First-principles data

r2SCAN+U gives trirutile CuTa2O6 a volume of 11.4 Å³ per atom.
r2SCAN+U gives CoSn(PO4)2 (P21/m) a volume of 11.9 Å³ per atom.
r2SCAN predicts that SiSe (P21/c) has a volume of 25.7 Å³ per atom.
r2SCAN+rVV10 gives CsSnSe3 (P-1) a volume of 33.8 Å³ per atom.
r2SCAN gives defect chalcopyrite CdGa2S4 (I-4) a volume of 22.9 Å³ per atom. When CdGa2S4 (I-4) is measured, the volume is 22.37 Å³/atom (diffraction).
r2SCAN+U gives CaCuMn2O6 (C2/m) a volume of 12.1 Å³ per atom.
r2SCAN predicts that Ti3GeN (Cmcm) has a volume of 13.4 Å³ per atom.
r2SCAN predicts that Tb5As4S (I4/m) has a volume of 24.1 Å³ per atom.